rSCAN predicts that W3MoB8 (space group P3m1) (+1.6% uniaxial strain along [0001]) has a calculated band gap of 0.0 eV.
HSE06@PBE predicts that Ba2ZrSnO6 (space group P4/mmm, tetragonal) has a calculated band gap of 4.0 eV. In the lab, BaZr0.5Sn0.5O3 (alloy, Pm-3m) shows a band gap of 4.2 eV (UV-vis diffuse reflectance at room temperature).
EAM (force field) predicts that Fe4Ni (space group Fmmm, orthorhombic) has an incompressibility of 181 GPa. Measurements on Fe0.8Ni0.2 (alloy, ε (hcp), P63/mmc) find a bulk modulus of 171.8 GPa (high-pressure phase, extrapolated to zero pressure, diamond-anvil XRD).
MS2 predicts that a two-dimensional crystal of PtMoSe4 has a DOS within ~0.2 eV of EF of 0.799 states/eV per atom.
DFT (PBE) gives Ni3TeO6 (trinickel tellurate) (space group R3, rhombohedral) (remark: not the ground state) a largest local magnetic moment (spin contribution) of 1.613 Bohr magnetons. In experiments on it, the ordered moment is 2.03 μB (for Ni, neutron powder diffraction).
MACE-MPA-0+D3(BJ) (machine-learned potential) gives wurtzite zinc telluride (space group P63mc, hexagonal) an incompressibility of 52 GPa. When ZnTe (zincblende, F-43m) is measured, the bulk modulus is 52.8 GPa (low-temperature limit).
DFT-LDA predicts that Sr3GaNbO7 (space group I4mm) (-1% biaxial strain in the (001) plane) has a calculated direct gap Eg,dir of 1.070 eV.
DFT-LDA gives a sheet of WV2S6 (on the lattice of WMo2S6) a total magnetic moment per atom of 0.0 μB/atom.
r²SCAN+D3(BJ)-ATM predicts that magnesite (magnesium carbonate) has a lowest ω_opt(Γ) (< 0 if imaginary) of 221.6 cm^-1, a direction-averaged optical dielectric constant of 2.668, a n∞ (orientational average) of 1.633 and a refractive index difference ne − no of -0.177. In the lab, MgCO3 (R-3c) shows a refractive index of 1.65 (magnesite, at 589 nm, mean of the principal indices) and a size of the birefringence of 0.208 (magnesite, single crystal).
DFT (PBE) gives Pb3SnTi2O9 (space group P-3m1, trigonal) an average nearest-neighbor distance of 2.114 angstrom and an a of 5.682 angstrom.
DFT (PBE) gives K2BiSbO6 (space group Fm-3m) (at 9 GPa) an a of 8.119 angstrom, a mass density of 6.268 g/cm³, an average nearest-neighbor distance of 2.165 angstrom and a mean bond length between the Bi site and its 6 nearest neighbours of 2.084 angstrom.
rev-vdW-DF2 gives CrAlO2Cl2 (space group Pmm2, orthorhombic) (+1.5% uniaxial strain parallel to [010]) a largest Cl–ligand distance in the first coordination shell of 2.313 angstrom and an average transverse strain of -0.335 %.
DFT (PBE) gives ordered GaAs0.75P0.25 (space group P-43m, cubic) a lowest ω_opt(Γ) (< 0 if imaginary) of 78.73 cm^-1.
DFT (PBE) predicts that RbCaBr2I (space group Pmma, orthorhombic) (uniaxially strained by +2.4% along [001], zero transverse strain) has an energy difference ΔE with respect to the unstrained lattice of 1.868 meV atom⁻¹ and a uniaxial stress (+ tensile, − compressive) of 0.637 GPa.
DFT (PBE) predicts that Mg2CaHgSe4 (space group R3m, rhombohedral) has an atomic volume of 23 Å3/atom.
MACE-MPA-0 (machine-learned potential) gives CaTiO2Te (space group P3m1) an elastic modulus C44 of 48.00 GPa, a Poisson's ratio (Voigt–Reuss–Hill average) of 0.352, an aggregate compressional wave velocity VP of 4.750 km s⁻¹, a polycrystalline transverse sound velocity of 2.268 km s⁻¹ and a Debye temperature from elastic constants of 297.6 K.